Computed values

| compound | symmetry | case | method | remark | result | measured |
|---|---|---|---|---|---|---|
| KFeCr2O8 | C2/m | +2% biaxial strain in the (001) plane | DFT (PBE) | - | hole effective mass m$_{h}$* harmonically averaged over directions 2.995 m_0; maximum local spin moment 3.893 μB; strain-induced change in total energy 2.782 meV atom⁻¹; avg. in-plane stress (+ = tension) 1.532 GPa | - |
| LiBiBr$_{4}$ | R$\bar{3}$m | - | PET-MAD-S 1.6+D3(BJ) (machine-learned potential) | - | compression modulus 31 GPa | - |
| CoPbH$_{3}$ | Cmcm | +2.4% biaxial strain in the (010) plane | DFT-LDA | - | DOS near E$_{F}$ (about ±0.2 eV) 0.397 states/eV per atom; strain-induced change in total energy 6.596 meV atom⁻¹; avg. in-plane stress (+ = tension) 4.218 GPa | - |
| Co$_{2}$PtNi | C2/m | +3.6% biaxial strain in the (001) plane | DFT (PBEsol) | - | DOS near E$_{F}$ (about ±0.2 eV) 1.204 states/eV per atom; mean carrier speed at the Fermi energy 2.868 10⁵ m/s; spin polarization near the Fermi level -67.84 %; maximum local spin moment 1.809 μB; avg. in-plane stress (+ = tension) 10.48 GPa | - |
| Cd$_{2}$SSe | P4/mmm | -1% biaxial strain in the (001) plane | WC | doubtful | DOS near E$_{F}$ (about ±0.2 eV) 0.109 states/eV per atom | - |
| Hg$_{5}$S$_{2}$Se$_{2}$Te | R3m | - | PET-OMat-S (machine-learned potential) | - | G$_{H}$ 14.59 GPa; Hill Young's modulus E$_{H}$ 39.12 GPa; c$_{11}$ 59.78 GPa; c$_{12}$ 33.09 GPa; c$_{13}$ 27.66 GPa; c$_{33}$ 71.68 GPa | - |
| Pd$_{4}$SiGe$_{3}$ | P2$_{1}$/m | - | r2SCAN meta-GGA | - | min. Si–1NN distance 2.425 Å; first-shell Si bond distance (max.) 2.906 Å | - |
| Ti$_{3}$Nb$_{3}$Al$_{2}$C$_{4}$ | P$\bar{3}$m1 | -3% biaxial strain in the (10-10) plane | DFT (PBE) | - | DOS near E$_{F}$ (about ±0.4 eV) 0.316 states/eV per atom; strain-induced change in total energy 32.07 meV atom⁻¹; avg. in-plane stress (+ = tension) -13.18 GPa | - |
| MoTeSe | R3m | +3% biaxial strain in the (0001) plane | PBE+D3(BJ) | - | calculated smallest direct gap 1.108 eV | - |
| HgCd$_{7}$S$_{6}$Te$_{2}$ | P3m1 | +2% biaxial strain in the (0001) plane, other dimensions held | DFT (PBEsol) | - | strain-induced change in total energy 7.063 meV atom⁻¹; avg. in-plane stress (+ = tension) 2.242 GPa | - |
| ZnHgTe$_{2}$ | P$\bar{4}$m2 | - | Stillinger-Weber (force field) | - | average volume per atom 31 Å³ per atom | - |
| Cu2InGaO4 | P-3m1 | - | r2SCAN meta-GGA | - | c$_{33}$ 428.2 GPa; c$_{44}$ 24.56 GPa; ν$_{VRH}$ 0.359; v$_{L}$ (polycrystal) 5.850 km s⁻¹; polycrystalline transverse sound velocity 2.743 km s⁻¹; Debye temperature from elastic constants 397.8 K | - |
| Si$_{3}$Ge$_{5}$ | Pm | +2% biaxial strain in the (010) plane | DFT (PBEsol) | - | first-shell Si bond distance (max.) 2.465 Å; relative change in the (010) interplanar spacing -0.985 % | - |
| TlGaSeTe | P-6m2 | -3% biaxial strain in the (0001) plane | PBE+D3(BJ) | - | strain-induced change in total energy 13.13 meV atom⁻¹; avg. in-plane stress (+ = tension) -2.319 GPa | - |
| HfSnS$_{2}$Se$_{2}$ | - | 2D slab, -1.5% uniaxial strain in its plane, at right angles to a shortest lattice vector | DFT (PBEsol) | - | strain-induced change in total energy 1.688 meV atom⁻¹; uniaxial stress (tension positive) -0.908 N/m | - |
| ZrNbCN | P4mm | +1.5% uniaxial strain along [001] | DFT (PBE) | - | DOS near E$_{F}$ (about ±0.4 eV) 0.387 states/eV per atom; stress along the uniaxial loading direction (positive for tension) 7.195 GPa | - |
| FeMoSi$_{2}$ | P2$_{1}$ | - | DFT (PBEsol) | - | average volume per atom 13 Å³ per atom | - |
| CoI$_{2}$ | - | 2D slab | HSE06 hybrid DFT | doubtful: this k-mesh is coarse for a metal | electron work function 5.2 eV | - |
| Li$_{2}$CrF$_{5}$ | C2/c | - | PBE+U | - | unit cell dimension a 10.21 Å; b-axis length 5.160 Å; lattice parameter c 7.153 Å; conventional unit cell angle β 111.7 ° | - |
| MoRu | P4/mmm | on the lattice of NbRu | DFT (PBE) | - | average distance from each atom to its closest neighbor 2.757 Å; mean Mo-site bond distance (CN = 14) 2.938 Å | - |
| Li$_{2}$PdFeF$_{7}$ | Imma | - | r2SCAN meta-GGA | - | magnetic moment 0.3 μ_B/atom | - |
| AlScO$_{3}$ | Pm$\bar{3}$m | - | HSE06 hybrid DFT | - | calculated smallest direct gap 3.858 eV | - |
| moissanite-6H (SiC) | - | started as P63mc | DFT (PBEsol) | - | heat of formation -0.3 eV atom⁻¹ | formation enthalpy = -65.2 kJ/mol, or -0.338 eV/atom (6H, 298 K) |
| Ti$_{5}$WC$_{3}$ | Cm | - | GFN1-xTB (tight binding) | - | lowest q = 0 optical phonon frequency ν$_{opt}$ (minus sign if imaginary) 129.2 1/cm | - |
| MnCoB4 | Pmm2 | +1.2% biaxial strain in the (001) plane | DFT (PBEsol) | - | unit cell dimension a 2.843 Å; b-axis length 4.389 Å; lattice parameter c 3.729 Å; volumetric mass density 5.607 g/cm³; average distance from each atom to its closest neighbor 1.885 Å; min. Mn–1NN distance 2.032 Å | - |
| Nb$_{2}$CN | R$\bar{3}$m | +1.6% uniaxial strain along [0001] | DFT (PBE) | - | mean lateral strain ε$_{lat}$ -0.402 % | - |
| LaTiNO$_{2}$ | Pmma | - | B3LYP | - | calculated E$_{gap}$ 2.2 eV | - |
| Zn$_{4}$SSe$_{2}$Te | P3m1 | +2.4% biaxial strain in the (0001) plane, other dimensions held | r2SCAN meta-GGA | - | electron effective mass m* 0.14 m_0 | - |
| rock-salt VN | Fm-3m | - | r2SCAN meta-GGA | - | average volume per atom 9 Å³ per atom | volume = 8.82 Å³/atom (293 K, diffraction) |
| Zr$_{2}$SnHfO$_{8}$ | I$\bar{4}$2m | - | MACE-MPA-0 (machine-learned potential) | - | lowest q = 0 optical phonon frequency ν$_{opt}$ (minus sign if imaginary) 34.95 1/cm | - |
| MnZnTe$_{2}$ | R$\bar{3}$m | - | CHGNet 0.3.0 (machine-learned potential) | - | average volume per atom 24 Å³ per atom | - |
| LuTaO$_{4}$ | P2/c | - | DFT (PBE) | - | average volume per atom 13 Å³ per atom | volume = 11.92 Å³/atom (diffraction) |